At the PBE level, ZnAlInSe4 (I-4) shows a computed widest gap near the Fermi level of 1.485 eV and a computed gap between filled and empty levels of 1.485 eV.
At the PBEsol level, Rb2ZrF6 (P-3m1) shows a volume of 17.1 Å³ per atom. In experiments on it, the volume is 17.60 Å³/atom (diffraction).
According to LDA, a (010) slab of WMo3 (Cmmm) (thickness t = 4.4 Å) (remark: doubtful: it includes the strain energy of another functional's geometry) has a surface energy of 3.17 J/m².
According to PBE, a neutral O vacancy (site 1 of 2) in Fe2TeO6 (P42/mnm) (36-atom cell, from the pure elements) (remark: not the ground state) has a formation energy of 1.73 eV.
At the PET-OMat-S (machine-learned potential) level, a neutral W-site vacancy (v_W) in WVS4 (P-6m2) (vs. pure elements, 24 atoms/cell) (remark: doubtful: it includes the strain energy of another functional's geometry) shows a formation energy of 6.13 eV.
According to LDA, a neutral P-site vacancy (V_P) (site 3 of 4) in Hf3Si3P8 (Imm2) (vs. pure elements, 28 atoms/cell) has a formation energy of 0.21 eV.
According to PBEsol+D3(BJ), a neutral P vacancy in Al2NP (R3m) (under +0.75% of biaxial strain in the (0001) plane (on the ordered crystal's own axes), 28-atom cell) has a net spin moment of the cell of 0.926 μB and a largest spin moment on one atom of 0.333 μB.
According to PBE, a N substitutional on O (N_O) in Li2PdO2 (Immm) (10% N doping) has a lattice constant a of 3.021 Å, a lattice constant b of 3.809 Å, a lattice constant c of 9.320 Å, a mean distance from the doped site to its 6 nearest neighbours of 2.059 Å and a change in volume per atom of 0.877 %.
At the LAK level, Au2AgPd5In2 (Pm) (remark: doubtful: it includes the strain energy of another functional's geometry) shows a formation energy of -0.10 eV per atom.
According to mBJ, a neutral Zn-site vacancy (V_Zn) in Mg4ZnO5 (R-3m) (40-atom supercell) has a net spin moment of the cell of 2 μB and a largest spin moment on one atom of 0.268 μB.
At the PBEsol level, the (11-20) surface of Y2CoAgSb2 (R3m) (6.8 Å film) shows a computed band gap of 0.00 eV.
According to LDA, YGaAlN3 (Cm) has a formation energy of -1.43 eV per atom.